NbRh2Al3 (space group P4/mmm), -1% biaxial strain in the (001) plane by PBEsol => min. optical phonon freq. at Γ (imag. as negative) 116.7 cm-1
ordered Ag2Si0.5Ge0.5S3 (space group Cm) by PBEsol => volume 21 Å³/atom
Ba4PN (space group P2/m) by PBEsol => longitudinal sound velocity v_l (polycrystalline) 2.360 km/s, transverse acoustic velocity v_T in polycrystalline form 1.142 km/s, Θ_D (elastic) 111.5 K
NiMo3 (space group Cmmm) by r2SCAN => DOS near E_F (about ±0.2 eV) 0.781 states/eV per atom, average band velocity magnitude at E_F 4.689 10⁵ m/s, Drude plasma energy ħω_p averaged over directions 6.705 eV, ρ × λ (directional average) 6.774 10⁻¹⁶ Ω m²
Cu2NiSc3 (space group Cmmm), at a pressure of 8 GPa by r2SCAN => DOS near E_F (about ±0.2 eV) 0.611 states/eV per atom
YIn2Sc4N7 (space group R3m) by r2SCAN => calculated min. direct gap 1.746 eV
PbCd3Se3Te (space group Pmm2), +1.5% biaxial strain in the (010) plane by B3LYP => calculated min. direct gap 2.688 eV
LaSi2NbO8 (space group I-4m2) by r2SCAN => volume 12 Å³/atom
ZrMgN2 (space group R-3m) by LDA => volume 11 Å³/atom
Ru3NbSi4 (space group R3), in the NbCo3Si4 lattice by PBEsol => DOS near E_F (about ±0.2 eV) 0.484 states/eV per atom
SrMnGe (space group P4/nmm) by PBEsol (remark: doubtful: the run may have ended in a false, metastable or unconverged electronic or spin state) => min. optical phonon freq. at Γ (imag. as negative) 83.06 cm-1
Ga3AlP4 (space group R3m), -1.6% uniaxial strain along [0001] by GFN1-xTB (tight binding) => volume 22 Å³/atom
Sc2S3 (scandium(III) sulfide) (space group R-3) by PBEsol (remark: without LO-TO splitting) => ω_max(Γ) 349 cm-1
Hg2MgSe2Te (space group Cm) by PET-OMat-S (machine-learned potential) => min. optical phonon freq. at Γ (imag. as negative) 23.69 cm-1, average lattice thermal conductivity at 300 K 0.891 W m⁻¹ K⁻¹, mean κ_lat of the monoisotopic crystal at T = 300 K 0.894 W m⁻¹ K⁻¹
NaAlSe2 (space group R-3m) by MS-B86bl => volume 22 Å³/atom; vs observed: NaAlSe2 (C2/c): volume = 24.88 Å³/atom (diffraction)
PbLi2Se2 (space group P-3m1) by HSE06 => calculated E_g 2.2 eV
BiSc2SbO8 (space group Immm) by PBEsol => transverse acoustic velocity v_T in polycrystalline form 3.630 km/s, Θ_D (elastic) 522.0 K
IrTaSr (space group P4/nmm) by PET-OMAD-S (machine-learned potential) => stiffness matrix element C44 26.73 GPa, isotropic Poisson ratio (VRH) 0.288, longitudinal sound velocity v_l (polycrystalline) 3.224 km/s, transverse acoustic velocity v_T in polycrystalline form 1.758 km/s, Θ_D (elastic) 200.6 K
GeSb2Se4 (space group R-3m) by HSE06 => calculated E_g 0.4 eV
YLiSeTe (space group P3m1) by PET-MAD-S 1.6 (machine-learned potential) => bulk modulus B 35 GPa
BiSb3O8 (space group C2) by r2SCAN+D3(BJ)-ATM (remark: doubtful: it includes the strain energy of another functional's geometry) => ΔH_f -1.6 eV/atom
SrGeS2 (space group R-3m) by vdW-DF2 => average electron effective mass 0.30 m_e
zinc blende Si0.5Ge0.5, +3.6% biaxial strain parallel to (111) by Tersoff (force field) => E_strained − E_unstrained 32.35 meV per atom, average in-plane stress (tensile positive) 6.386 GPa
ordered Al0.625In0.375 (space group Amm2) by r2SCAN (remark: doubtful: it relaxed to a cell whose proportions differ from the given one's by over 8%) => volume 22 Å³/atom
InV2N (space group R-3m) by MACE-MPA-0 (machine-learned potential) (remark: without LO-TO splitting) => ω_max(Γ) 399 cm-1
Al (aluminum) (space group I4/mmm) by HSE06 => DOS near E_F (about ±0.2 eV) 0.366 states/eV per atom
ordered PbSe0.25S0.5Te0.25 (space group C2/m) by HSEsol => volume 28 Å³/atom
LaSrPS (space group R3m) by SevenNet-0 (machine-learned potential) => min. optical phonon freq. at Γ (imag. as negative) 78.16 cm-1
ordered Mg0.2Cd0.2Hg0.6Te (space group R3m) by HSE06 => calculated min. direct gap 0.576 eV
scheelite calcium tungstate by r2SCAN => lattice constant a 5.243 Å, length of lattice vector c 11.34 Å, density 6.135 g cm⁻³, ⟨d_NN⟩ 1.897 Å, Ca–neighbour distance averaged over the 8 closest atoms 2.453 Å; vs observed: a = 5.24, c = 11.35 Å (scheelite, powder, XRD), density = 6.062 g/cm³ (scheelite)
SnPdTi6 (space group Pm-3) by vdW-DF (remark: doubtful: it includes the strain energy of another functional's geometry) => ΔH_f -0.2 eV/atom
YSbO2S (space group P3m1) by HSE06 => calculated min. direct gap 3.395 eV